Au2InSn (space group Pmn21) / PBEsol / E_f -0.2 eV/atom
W3S4Se2 (space group Cm) / PBE+D3(BJ) / E_f -0.8 eV/atom
cubic Mg3SnSe4 (space group Pm-3m) / MACE-MPA-0 (machine-learned potential) / E_f -1.0 eV/atom
AuCu3-type YSn3 / WC (remark: doubtful: it includes the strain energy of another functional's geometry) / E_f -0.5 eV/atom [experimental value: formation enthalpy -209.2 kJ/mol (calorimetry)]
Mo2ReS5Se (space group Cm) / optB88-vdW (remark: doubtful: it includes the strain energy of another functional's geometry) / E_f -0.8 eV/atom
PbGeBr2I2 (space group P2/m), sheet, 1 layer / LDA (remark: doubtful: it includes the strain energy of another functional's geometry) / E_f -0.9 eV/atom
4H-ZnS / PBE / E_f -0.8 eV/atom [experimental value: ZnS (β, F-43m): formation enthalpy -203 kJ/mol, or -1.05 eV/atom]
GeCSi10 (space group Cm) / MACE-MPA-0 (machine-learned potential) / E_f 0.1 eV/atom
tetragonal Ba2SnTiO6 (space group P4mm) / RPBE (remark: doubtful: it includes the strain energy of another functional's geometry) / E_f -2.4 eV/atom
cubic CoCu3 (space group Fm-3m) / PET-OMat-S (machine-learned potential) / E_f 0.2 eV/atom
trigonal HfTe2 (space group P-3m1) / MACE-MPA-0 (machine-learned potential) (remark: doubtful: it includes the strain energy of another functional's geometry) / E_f -0.8 eV/atom
rhombohedral LaAuO2 (space group R-3m) / PBEsol+D3 / E_f -2.2 eV/atom
triclinic CdMg4ZnO6 (space group P1) / PBEsol / E_f -2.2 eV/atom
tetragonal Zn6Te5Se (space group P-4m2) / LDA / E_f -0.5 eV/atom
monoclinic Pd2Se2TeS (space group P21) / PET-OMAD-S (machine-learned potential) / E_f -0.3 eV/atom
Al3PN2 (space group Cmc21) / MACE-MPA-0 (machine-learned potential) / E_f -1.1 eV/atom
orthorhombic Ba2ZnAsBi (space group Ima2) / PBE / E_f -0.9 eV/atom
trigonal TiAsI (space group P3m1), free-standing 2D crystal, thickness 1 layer / rev-vdW-DF2 / E_f -0.6 eV/atom
triclinic Li4SnGe3N4O4 (space group P1) / PBEsol / E_f -1.2 eV/atom
HfTiGe2Si2 (space group F222) / r²SCAN+SOC (remark: doubtful: it includes the strain energy of another functional's geometry) / E_f -0.4 eV/atom
MgCdZn2SeTe3 (space group Pm) / LDA (remark: doubtful: it includes the strain energy of another functional's geometry) / E_f -0.5 eV/atom
rhombohedral In2PAs (space group R3m) / PET-OMAD-S (machine-learned potential) / E_f -0.2 eV/atom
ScNbO4 (space group I41/a) / PBE / E_f -3.0 eV/atom
orthorhombic KMg2Zn2AsO3 (space group Amm2) / SevenNet-0 (machine-learned potential) / E_f -1.4 eV/atom
monoclinic GeSiS2O2 (space group C2) / PBEsol / E_f -1.3 eV/atom
hexagonal Co3Ge2 (space group P-6m2) / PBEsol / E_f -0.2 eV/atom
monoclinic In3Al3P3SbAs2 (space group Pm) / PET-OMat-S (machine-learned potential) / E_f -0.3 eV/atom
orthorhombic ZrGeO4 (space group Cmmm) / MACE-MPA-0 (machine-learned potential) / E_f -2.6 eV/atom
trigonal Al5GaN6 (space group P31m) / r²SCAN+D4 (remark: doubtful: it includes the strain energy of another functional's geometry) / E_f -1.6 eV/atom
trigonal Ga8Te4Se3S (space group P3m1) / PBE+D3(BJ) / E_f -0.4 eV/atom
orthorhombic BAl2InSb2As2 (space group Amm2) / MS2 (remark: doubtful: it includes the strain energy of another functional's geometry) / E_f 0.0 eV/atom
monoclinic Hf3TaTi4Si8 (space group Pm) / PW91 (remark: doubtful: it includes the strain energy of another functional's geometry) / E_f -0.7 eV/atom